Calculated properties

We ran DFT (LDA) on AsSb3Se3Te3 [Pm] (remark: without LO-TO splitting) and found that its maximum zone-center phonon frequency (no LO-TO splitting) is 197 cm⁻¹. We ran DFT-HSE06 on AgPt4 [I4/m] (lattice parameters set to Pt4Cu values) and found that its N(E) within ~0.2 eV of E_F is 0.660 states/eV per atom. When HfIr3 [Pm-3m] is calculated with HSE12s, the N(E) within ~0.4 eV of E_F is 0.510 states/eV per atom and the highest Gamma-point phonon wavenumber of the calculated cell is 212.4 cm⁻¹. We ran DFT-r2SCAN on Hf2AgCu [P4mm] and found that its electron-phonon resistivity at 300 K is 18.5 uOhm cm. Experimentally, unstrained Li2O (Fm-3m) has a volume of 8.19 Å³/atom (diffraction). When Li2O [P42/mnm] (+2% biaxial strain in the (001) plane) is calculated with PET-OMAD-S (machine-learned potential), the atomic volume is 9.6 Å³ per atom. When Hf2CN4 [P-3m1] is calculated with DFT-PBEsol, the single-crystal elastic constant C13 is 115.3 GPa, the single-crystal elastic constant C33 is 338.7 GPa, the single-crystal elastic constant C44 is 16.10 GPa, the Poisson's ratio (Hill) is 0.412, the v_L (polycrystal) is 5.171 km/s and the shear sound speed (polycrystalline) is 2.000 km/s. When RhY [P63/mmc] is calculated with HSE03, the frequency of the lowest Γ-point optical mode (negative values denote imaginary frequencies) is 119.2 cm⁻¹. We ran PET-OMAD-S+D3(BJ) (machine-learned potential) on Tl2GaAl2N5 [I-4m2] and found that its incompressibility is 160 GPa.